Computed values

| Compound | Space group | System | Functional | Remark | Result | expt. |
|---|---|---|---|---|---|---|
| AgCuO$_2$ | #12 | ε$_{biax}$ = -3% in the (001) plane | PET-OMAD-S (machine-learned potential) | - | V/N 12 A^3/atom | unstrained AgCuO2 (R-3m): volume = 12.39 Å³/atom (diffraction) |
| Cs2PbSnF6 | P4/mmm | - | mBJ | - | CBM effective mass 0.47 m_0 | - |
| GaN | #194 | under an applied pressure of 10 GPa | LDA | - | isotropic shear modulus μ (Hill approximation) 102.2 GPa; polycrystalline Young's modulus (Hill) 267.4 GPa; elastic constant C$_{11}$ 435.8 GPa; elastic constant C$_{12}$ 251.0 GPa; elastic constant C$_{13}$ 149.8 GPa | GaN (P63mc) at ambient pressure: shear modulus = 120 GPa (isotropic average), Young's modulus = 295 GPa (nanoindentation) |
| AlGaN$_2$ | #156 | -1% [1$\bar{1}$00] uniaxial strain | PBE | - | lowest optical phonon frequency at Γ (imaginary shown as negative) 180.3 1/cm; relative permittivity ε$_r$ (electronic contribution, averaged over directions) 5.175; direction-averaged n(0) 2.275 | Al0.5Ga0.5N (alloy, P63mc): electronic permittivity = 4.4 (film, in the basal plane, infrared ellipsometry) |
| 4H-SiC | #186 | - | PBE+rVV10L | doubtful: it includes the strain energy of another functional's geometry | formation energy per atom -0.3 eV/atom | formation enthalpy = -66.6 kJ/mol (4H) |
| FeCoNi2 | Pmm2 | +1% uniaxial strain along [001] | r2SCAN | - | magnetic moment 1.5 μB/atom | - |
| ZrMoO$_5$ | #107 | - | PBEsol | - | V/N 19 A^3/atom | - |
| ZrHf3O8 | Cmmm | - | B3LYP | - | theoretical band-gap energy 5.8 eV | - |
| HgCdSTe | #160 | - | Stillinger-Weber (force field) | without LO-TO splitting | highest optical phonon frequency at Γ 347 1/cm | - |
| MnSbS$_3$ | #148 | - | vdW-DF-C09 | doubtful: it includes the strain energy of another functional's geometry | formation energy per atom -0.5 eV/atom | - |
| wurtzite CdS | #186 | ε$_{biax}$ = +2% in the (0001) plane | Stillinger-Weber (force field) | without LO-TO splitting | highest optical phonon frequency at Γ 373 1/cm | CdS (F-43m): highest zone-centre phonon = 246 cm⁻¹ (film, 4.1 nm, 100 K, in situ resonant Raman) |
| TaSi3C4 | Pm | on the lattice of GeSi3C4 | PBEsol | - | theoretical band-gap energy 0.0 eV | - |
| In$_2$SeS | #11 | - | PBE+D2 | doubtful: it includes the strain energy of another functional's geometry | formation energy per atom -0.4 eV/atom | - |
| PtBi$_2$ | #164 | initial symmetry P$\bar{3}$m1 | PBE | - | DOS within ~0.2 eV of E$_F$ 0.631 states/eV per atom; total energy with respect to the Pa$\bar{3}$ structure 23.93 meV atom⁻¹ | - |
| Sc2TeSe | P3m1 | -0.8% biaxial strain in the (0001) plane | PBE+D3(BJ) | - | unit-cell parameter a 3.814 Å; unit cell dimension c 22.52 Å; mass density 5.208 g cm⁻³; average distance from each atom to its closest neighbor 2.764 Å; shortest center-to-vertex distance in the Se coordination polyhedron 2.602 Å; longest Se–neighbour distance in the first coordination sphere 2.804 Å | - |
| YSc$_2$AlN$_4$ | #166 | - | MACE-MPA-0 (machine-learned potential) | - | isotropic shear modulus μ (Hill approximation) 120.1 GPa; polycrystalline Young's modulus (Hill) 297.1 GPa; elastic constant C$_{11}$ 351.3 GPa; elastic constant C$_{12}$ 121.8 GPa; elastic constant C$_{13}$ 86.26 GPa; elastic constant C$_{33}$ 400.0 GPa | - |